Calculated properties

We ran PBEsol on monoclinic Al5N2As3 (Cm, No. 8) and found that its volume per atom is 16.7 Å³/atom.
When Cu2CdSiSe4 (Pmn21) (+2% uniaxial strain along [010]) is calculated with SevenNet-l3i5 (machine-learned potential), the lowest zone-center optical phonon frequency (negative if imaginary) is 39.87 cm-1.
We ran BEEF-vdW on monoclinic Co2NiAl3 (C2/m, No. 12) and found that its electronic density of states near the Fermi level (within about 0.2 eV) is 0.485 states/eV per atom, its polycrystalline shear modulus in the Voigt-Reuss-Hill approximation is 86.13 GPa, its isotropic Young's modulus in the Voigt–Reuss–Hill (VRH) scheme is 217.9 GPa, its Voigt-Reuss-Hill Poisson ratio ν_VRH is 0.265, its polycrystalline longitudinal sound velocity is 6.803 km/s and its transverse acoustic velocity v_T in polycrystalline form is 3.847 km/s.
We ran r2SCAN on MgHg4SeTe4 (Imm2) and found that its theoretical density is 6.934 g/cc, its nearest-neighbor distance averaged over all atoms is 2.787 angstrom, its a is 4.597 angstrom, its b-axis length is 4.599 angstrom, its c is 32.08 angstrom and its average nearest-neighbor distance at the 4-coordinate Hg site is 2.807 angstrom.
When rhombohedral Zr3N2 (R-3c, No. 167) is calculated with HSE06, the ΔH_f is -1.52 eV per atom.
When monoclinic CaN6 (P2_1/m, No. 11) is calculated with vdW-DF, the volume per atom is 14.2 Å³/atom.
We ran PET-MAD-S 1.6 (machine-learned potential) on cubic LiHfIrGe (F-43m, No. 216) (remark: without LO-TO splitting) and found that its top zone-centre optical mode is 362 cm-1.
We ran r²SCAN+SOC on trigonal TiSi4TaC6 (P3m1, No. 156) (+1.2% biaxial strain in the (10-10) plane) (remark: doubtful: the average over energy may be far from the value at the Fermi level itself, and can even change the other way) and found that its electronic density of states near the Fermi level (within about 0.4 eV) is 0.169 states/eV per atom.
When Pt5Mg (P4/mmm) is calculated with MACE-MPA-0 (machine-learned potential), the volume per atom is 15.6 Å³/atom.
When tetragonal Sb2O3 (antimony sesquioxide) (P-42_1c, No. 114) is calculated with r2SCAN, the volume per atom is 17.9 Å³/atom. As measured, Sb2O3 (Fd-3m) has a volume of 17.34 Å³/atom (diffraction).
We ran r2SCAN on trigonal BeCdHgS3 (P3m1, No. 156) (remark: without LO-TO splitting) and found that its top zone-centre optical mode is 607 cm-1.
When monoclinic ZrTe2S6 (C2/m, No. 12) (-1% biaxial strain in the (001) plane) is calculated with HSE06+D3(BJ), the computed band-gap energy is 1.23 eV.